Calculated properties

Q: What does WC give for VPd3 (space group Pm-3m) (-1% biaxial strain in the (001) plane)?
A: The total magnetic moment per atom is 0.31 μ_B/atom.

Task: estimate the SevenNet-0 (machine-learned potential) result for Ir3CuAl4 (space group I4/mmm) (I4/mmm order with 50% unlike pairs).
Answer: transverse elastic wave velocity in the polycrystal 1.437 km/s and Debye characteristic temperature from elastic data 203.3 K

Q: What does PET-OMat-S (machine-learned potential) give for HgGe2SnTe4 (space group Cmmm)?
A: The atomic volume is 29.1 Å3/atom.

Q: What does HISS give for rhombohedral Lu<sub>6</sub>O<sub>12</sub>U (remark: doubtful)?
A: The orientationally averaged effective hole mass (harmonic average) is 2.154 m_e.

Task: estimate the BEEF-vdW result for Cd2Ga2O5 (space group R3m) (+5.4% shear strain between [0001] and [11-20]).
Answer: calculated energy band gap 0.00 eV

Task: estimate the PET-OMat-S (machine-learned potential) result for Ti2Pt8Zn3InGa2 (space group I4/mmm).
Answer: atomic volume 15.5 Å3/atom

Q: What does MACE-MPA-0+D3(BJ) (machine-learned potential) give for CsI<sub>2</sub>KO<sub>6</sub> (space group Pm)?
A: The atomic volume is 19.4 Å3/atom.

Q: What does r2SCAN+rVV10 give for Al<sub>2</sub>FeInRh<sub>4</sub> (space group P4/mmm) (remark: not the ground state)?
A: The formation energy per atom is -0.72 eV atom⁻¹.

Q: What does CHGNet 0.3.0 (machine-learned potential) give for CoMn<sub>4</sub>Ni<sub>4</sub>Pt (space group P4/m) ((001) in-plane biaxial strain of +3%, no out-of-plane cell relaxation) (remark: not the ground state)?
A: The E<sub>strain</sub> is 9.806 meV per atom and the average in-plane stress (tensile positive) is 4.915 GPa.

Task: estimate the SevenNet-0 (machine-learned potential) result for Al<sub>4</sub>GeRu<sub>6</sub>Si (space group C2/m) (under uniaxial strain of -1% in the [100] direction).
Answer: E<sub>strain</sub> 0.614 meV per atom and uniaxial stress σ (positive in tension) -1.426 GPa

Measurements on MnPd3 (I4/mmm) find a volume of 14.83 Å³/atom (diffraction).
Q: What does PET-OMat-S (machine-learned potential) give for MnPd<sub>3</sub> (space group P6<sub>3</sub>/mmc)?
A: The atomic volume is 15.1 Å3/atom.

Q: What does PBEsol+D3(BJ) give for AlGaS2Se (space group Cmc21) (+1.6% biaxial strain in the (010) plane, other dimensions held)?
A: The orientationally averaged effective hole mass (harmonic average) is 0.860 m_e.

Q: What does r2SCAN+rVV10 give for F (space group Fmmm) (pressurized to 6 GPa)?
A: The calculated energy band gap is 2.89 eV.

Task: estimate the PBE0 result for S<sub>3</sub>SeTe<sub>2</sub>Zn<sub>6</sub> (space group Cm).
Answer: calculated smallest direct gap 2.295 eV

Q: What does G0W0+BSE give for GaHS (space group P1)?
A: The index of refraction n at a wavelength of 589 nm accounting for electron-hole attraction is 2.408.

Task: estimate the r2SCANh result for C12Cl8N4Se2 (space group C2/m) (remark: doubtful: a missing or small moment may come from starting with too little spin, or none).
Answer: calculated smallest direct gap 0.585 eV

Q: What does HSE06 give for InSb-I (+0.8% (110) biaxial strain) (remark: doubtful: the k-mesh, or the interpolation on it, may be too coarse)?
A: The E<sub>strain</sub> is 1.742 meV per atom and the average in-plane stress (tensile positive) is 1.057 GPa.

In experiments on unstrained O4WZn (P2/c), the volume is 11.03 Å³/atom (diffraction).
Q: What does HSE06 give for monoclinic O<sub>4</sub>WZn (under uniaxial strain of -1% in the [001] direction)?
A: The atomic volume is 11.1 Å3/atom.

Experiment gives MgO (Fm-3m) a shear modulus of 132 GPa (298 K), a Young's modulus of 300 GPa (cubic, polycrystal, 293 K), a Poisson's ratio of 0.18 (rock salt, 293 K), a longitudinal speed of sound of 9.661 km/s (periclase, polycrystal, 298 K, ultrasonic interferometry), a transverse speed of sound of 6.05 km/s (Voigt-Reuss-Hill average of measured elastic constants) and a Debye temperature of 946 K (limit as T approaches 0 K).
Q: What does rev-vdW-DF2 give for MgO (space group Fm-3m)?
A: The Hill-averaged shear modulus G<sub>H</sub> is 128.4 GPa, the E<sub>VRH</sub> is 303.5 GPa, the polycrystalline Poisson's ratio ν (Hill average) is 0.182, the isotropic aggregate V<sub>P</sub> is 9.635 km/s, the transverse elastic wave velocity in the polycrystal is 6.006 km/s and the Debye characteristic temperature from elastic data is 933.5 K.

Task: estimate the PBEsol result for CuGaO<sub>6</sub>Ti<sub>2</sub> (space group R3) (-3.6% (10-10) biaxial strain).
Answer: E<sub>strain</sub> 24.59 meV per atom and average in-plane stress (tensile positive) -10.81 GPa

Task: estimate the HISS result for Ag<sub>3</sub>NbSe<sub>2</sub>Te<sub>2</sub> (space group Fmm2) (same cell size and shape as K<sub>3</sub>NbSe<sub>2</sub>Te<sub>2</sub>).
Answer: calculated smallest direct gap 2.216 eV and orientationally averaged effective hole mass (harmonic average) 0.685 m_e

Q: What does HSE06 give for scheelite-type GeHfO<sub>4</sub> ((110) in-plane biaxial strain of +2.4%, no out-of-plane cell relaxation)?
A: The absorption edge at α = 10 μm⁻¹ is 6.211 eV, the reflectance at 589 nm is 11.16 %, the n(589 nm) is 2.004, the k at 589 nm is 0.000, the n(193 nm) is 2.612 and the k at 193 nm is 0.283.

Task: estimate the HSE06 result for MgS<sub>2</sub>Sn (space group P4/nmm).
Answer: calculated smallest direct gap 1.399 eV and median optical transition energy 4.404 eV

Task: estimate the SevenNet-0 (machine-learned potential) result for CN<sub>5</sub>Zr<sub>6</sub> (space group C2/m) (under uniaxial strain of +1% in the [010] direction).
Answer: E<sub>strain</sub> 0.999 meV per atom and uniaxial stress σ (positive in tension) 2.562 GPa